When Sn2GeSi (space group C2/m) is calculated with PBE, the atomic volume is 28.8 Å3/atom.
We ran MACE-MPA-0 (machine-learned potential) on tetragonal perovskite NbKO3 and found that its atomic volume is 13.7 Å3/atom. Experimentally, NbKO3 (P4mm) has a volume of 12.98 Å³/atom (diffraction).
When monoclinic Ga3In2As2Sb3 (space group Cm, No. 8) is calculated with PBEsol, the atomic volume is 28.3 Å3/atom.
When α-Pd3Nb is calculated with LDA, the atomic volume is 14.6 Å3/atom. Experiment gives it a volume of 15.01 Å³/atom (diffraction).
We ran MACE-MPA-0 (machine-learned potential) on orthorhombic Zr2PbSrO6 (space group Pmm2, No. 25) ((010) biaxial strain, ε = -0.8%) and found that its atomic volume is 14.9 Å3/atom.
We ran LDA on hexagonal BP (space group P63/mmc, No. 194) and found that its atomic volume is 15.6 Å3/atom. When BP (F-43m) is measured, the volume is 11.77 Å³/atom (diffraction).
When SnGeSi2O8 (space group P1) (+1.5% uniaxial strain along [001]) is calculated with PET-OMAD-S (machine-learned potential), the atomic volume is 18.0 Å3/atom.
We ran rev-vdW-DF2 on Nb3MoSe8 (space group Pmm2) (-1.5% biaxial strain in the (010) plane) and found that its atomic volume is 21.2 Å3/atom.
When tetragonal RhLaGe3 (space group I4mm, No. 107) is calculated with r2SCAN, the atomic volume is 19.8 Å3/atom.
When monoclinic ordered W0.25Mo0.75Si2 (space group C2/m, No. 12) ((001) biaxial strain, ε = +1.6%) is calculated with r2SCAN, the atomic volume is 13.7 Å3/atom.
We ran MACE-MPA-0 (machine-learned potential) on HfZrGe2O8 (space group P2) and found that its atomic volume is 11.1 Å3/atom.
When rhombohedral TiCdSb2 (space group R3m, No. 160) is calculated with PBEsol, the atomic volume is 25.4 Å3/atom.
We ran PBE+D4 on tetragonal CdF2 (space group P42/mnm, No. 136) and found that its atomic volume is 16.0 Å3/atom. In the lab, CdF2 (Fm-3m) shows a volume of 13.03 Å³/atom (diffraction).
When cubic NbTaCs2O6 (space group Fm-3m, No. 225) is calculated with revTPSS, the atomic volume is 14.0 Å3/atom.
When Ga5AlN6 (space group Cm) (+1.6% biaxial strain in the (010) plane) is calculated with SevenNet-l3i5 (machine-learned potential), the atomic volume is 11.8 Å3/atom.
When hexagonal NbVC2 (space group P-6m2, No. 187) ((0001) biaxial strain, ε = -3%) is calculated with PBE, the atomic volume is 9.9 Å3/atom.